First-principles data

TiNb2B6 (R-3m) by r²SCAN => volume per atom 9 Å³/atom
Sn4S2Se5Te (P3m1) by LDA (VWN) => N(E) within ~0.4 eV of E_F 0.181 states/eV per atom
Al3NPAs (P3m1), at 16 GPa by HSE => calculated VBM–CBM gap 0.3 eV
NaO (sodium oxide) (P42/mnm) by GGA-PBEsol => optical transition energy (median) 8.260 eV
alpha-As2Te3 (C2/m), -2% biaxial strain in the (001) plane by HSE06+D3 (remark: without LO-TO splitting) => top zone-centre optical mode 216 1/cm [experiment: unstrained As2Te3 (alpha, monoclinic, C2/m): highest zone-centre phonon = 200 cm⁻¹ (powder, 300 K, Raman spectroscopy)]
MgCdS2 (magnesium cadmium sulfide) (R3m) by LDA => calculated direct gap E_g,dir 1.813 eV
CdAlSiN3 (P21), +3% biaxial strain in the (100) plane by HSE (remark: without LO-TO splitting) => top zone-centre optical mode 879 1/cm
half-Heusler MgPdSb by r²SCAN-L => N(E) within ~0.2 eV of E_F 0.426 states/eV per atom, average Fermi velocity 7.874 10⁵ m/s
sanmartinite (ZnWO4), +1% uniaxial strain along [010] by r²SCAN+SOC => E(ε) − E(0) 0.489 meV/atom, uniaxial stress (+ tensile, − compressive) 1.410 GPa
ScRhNiZn (F-43m) by r²SCAN => a-axis length 6.089 angstrom, ρ_calc 8.000 g/cc, nearest-neighbor distance averaged over all atoms 2.637 angstrom
ZnTiF6 (zinc titanium fluoride) (Fm-3m) by MS0 (remark: doubtful) => hole eff. mass (directional harmonic avg.) 1.241 m₀
HfSiGe2O8 (C2/m) by SOGGA11-X => calculated VBM–CBM gap 6.6 eV
intermetallic Cu3Ga (Pm-3m) by r²SCAN => ρ_calc 8.899 g/cc, nearest-neighbor distance averaged over all atoms 2.580 angstrom, a-axis length 3.649 angstrom, ⟨d⟩ from the Ga site to its 12 NNs 2.580 angstrom
MgCdSe2 (magnesium cadmium selenide) (P4/mmm) by HSE (remark: without LO-TO splitting) => top zone-centre optical mode 172 1/cm
NbPtMo2Se8 (niobium platinum molybdenum selenide) (Pmm2) by r²SCAN+D3(BJ) => ρ_calc 7.336 g/cc, nearest-neighbor distance averaged over all atoms 2.538 angstrom, a-axis length 3.383 angstrom, b lattice parameter 12.61 angstrom, lattice parameter c 5.898 angstrom, ⟨d⟩ from the Pt site to its 6 NNs 2.589 angstrom
CdSbO2Cl (P21/m) by r²SCAN => lowest zone-centre optic mode frequency (negative when imaginary) 72.76 1/cm, relative permittivity ε_r (electronic contribution, averaged over directions) 4.274, n_∞ (orientational average) 2.067